cubic VMnIn₂ (F4̄3m) by PBEsol+DMFT -> calculated band gap Eg 0.00 eV
LaCu3B (Pm-3m) by hybrid DFT (HSE06) -> volume 15.5 Å3/atom
monoclinic C₃ClN (P2₁/m) by HSE06+D3 -> lowest zone-centre optic mode frequency (negative when imaginary) 33.57 1/cm
rock-salt CaO by DFT-LDA -> volume 13.2 Å3/atom; vs expt.: volume 13.92 Å³/atom (298 K, diffraction)
rhombohedral Mg₅ZnS₃Se₃ (R3) by DFT (r2SCAN) -> density 3.016 g/cm^3, average nearest-neighbor distance ⟨dNN⟩ 2.453 Å, a-axis length 7.070 Å, lattice parameter c 19.84 Å, mean Mg-site bond distance (CN = 4) 2.513 Å
trigonal Zr₂SnS₂Se₄ (P3m1), uniaxial strain ∥ [112̄0]: +2.4% by MACE-MPA-0+D3(BJ) (machine-learned potential) (remark: without LO-TO splitting) -> ω_max(Γ) 304 1/cm
Ni2Si3 (P63/mmc) by rMS-RPBEl -> formation energy from the elements -0.37 eV/atom
orthorhombic TiNb₂Al₉ (Fmmm) by DFT (PBEsol) -> density of states within about 0.4 eV of the Fermi energy 0.284 states/eV per atom
tetragonal NaCdPO₄ (I4̄) by AFQMC -> E_coh per atom 4.566 eV/atom
CsCO3 (R-3c) by DFT (r2SCAN) -> volume 23.7 Å3/atom
cubic NaLaAuP (F4̄3m) by DFT (r2SCAN) -> volume 23.2 Å3/atom
vacancy-ordered double perovskite Cs₂TiCl₆ by DFT (r2SCAN) -> density 3.186 g/cm^3, average nearest-neighbor distance ⟨dNN⟩ 2.644 Å, a-axis length 10.31 Å, mean Ti-site bond distance (CN = 6) 2.356 Å; vs expt.: density 3.28 g/cm³ (298 K), a = 10.24 Å
monoclinic Zr₂TiS₃H₃I₃ (Cm) by r2SCAN+D3(BJ)-ATM -> static dielectric constant ε0 12.7
monoclinic ordered Ge₀.₇₅Sn₀.₂₅O₂ (P2/m) by DFT (PBEsol) (remark: without LO-TO splitting) -> ω_max(Γ) 794 1/cm
cubic MgAgNiAl (F4̄3m) by HISS -> density of states within about 0.2 eV of the Fermi energy 0.262 states/eV per atom, average band velocity magnitude at EF 12.45 10⁵ m/s
hexagonal V₃Mo₃Ge₂Si (P6̄2m), at the lattice parameters of Ti₃Mo₃Ge₂Si by DFT (PBEsol) -> density of states within about 0.2 eV of the Fermi energy 0.603 states/eV per atom
monoclinic POFCl₂ (P2₁/c), at 8 GPa by r2SCAN+D3(BJ) -> volume 15.7 Å3/atom
monoclinic La₂HfZrN₂O₄ (C2) by DFT (PBEsol) -> average high-frequency dielectric constant 6.552, zero-frequency electronic refractive index (directional average) 2.560
tetragonal CaAl₂S₄ (I422) by DFT (PBEsol) -> static dielectric constant ε0 12.3
monoclinic Cd₂ZnSeTeS (Cc) by r2SCAN+D4 (remark: doubtful: it includes the strain energy of another functional's geometry) -> formation energy referenced to the Cmc21 phases of Cd₂ZnSeTe₂ and Cd₂ZnSeS₂ 7.825 meV/atom
monoclinic BiSO₃F (P2₁/m) by DFT (PBEsol) -> lowest zone-centre optic mode frequency (negative when imaginary) 32.27 1/cm, average high-frequency dielectric constant 3.649, zero-frequency electronic refractive index (directional average) 1.910
trigonal Cd₂Hg₂SeTe₃ (P3m1) by PET-OMat-S (machine-learned potential) (remark: without LO-TO splitting) -> ω_max(Γ) 155 1/cm
VRuAgZn (F-43m) by PBEsol+DMFT -> maximum PM-phase persistent d-shell moment 1.084 μ_B, largest instantaneous d-electron local moment 2.175 μ_B, ratio of the quasiparticle effective mass to the band mass 1.785
orthorhombic ordered W₀.₅Mo₀.₅Rh (Cmmm) by DFT (r2SCAN) -> density 13.85 g/cm^3, average nearest-neighbor distance ⟨dNN⟩ 2.731 Å, a-axis length 5.468 Å, length of lattice vector b 7.800 Å, lattice parameter c 2.731 Å, mean Rh-site bond distance (CN = 12) 2.741 Å